BaNiO3 (space group P63mc)
functional: DFT-PBEsol
calculated smallest direct gap: 1.192 eV

La2InSbTe6 (space group Cm)
functional: DFT (r2SCAN)
calculated smallest direct gap: 0.976 eV

PtSn3S7Se (space group R3m)
functional: HSE12
calculated smallest direct gap: 1.918 eV

indium gallium nitride (InGaN2) (space group R3m)
functional: RS-DDH
calculated smallest direct gap: 1.121 eV
experiment: In0.5Ga0.5N (alloy, wurtzite, P63mc): band gap = 1.75 eV (film, 295 K, optical absorption)

vacancy-ordered double perovskite Cs2ZrBr6 (space group Fm-3m)
functional: r2SCANh
calculated smallest direct gap: 3.891 eV
experiment: Cs2ZrBr6 (Fm-3m): optical gap = 3.76 eV (nanostructure, UV-visible absorption onset)

Sn3GeS2Se6 (space group P3m1), (0001) biaxial strain, ε = -0.8%
functional: TM
remark: doubtful: the gap is so narrow that the bands may be crossed or inverted
calculated smallest direct gap: 0.527 eV

wurtzite BeO (space group P63mc), -2% biaxial strain in the (10-10) plane
functional: hybrid DFT (HSE06)
calculated smallest direct gap: 9.883 eV
experiment: unstrained BeO (wurtzite, P63mc): band gap = 10.6 eV

Al2Te3 (aluminum telluride) (space group Cc)
functional: TPSSh
calculated smallest direct gap: 2.265 eV
experiment: Al2Te3 (hexagonal, P63mc): band gap = 2.3 eV

AlSiTe3 (space group C2/m), +1% biaxial strain in the (001) plane
functional: GW (G0W0@HSE06)
calculated smallest direct gap: 2.042 eV

Al4Te3SeAt4 (space group P1), at 2 GPa
functional: HSE06+D3
calculated smallest direct gap: 1.857 eV

cadmium mercury selenide (Cd3HgSe4) (space group P3m1), in the Cd3HgS4 lattice
functional: hybrid DFT (HSE06)
calculated smallest direct gap: 1.235 eV

La4Ti3O12 (space group R-3)
functional: DD-RSH-CAM
calculated smallest direct gap: 5.647 eV
experiment: optical gap = 3.9 eV (at an unstated temperature, from a diffuse-reflectance Tauc plot, on a powder)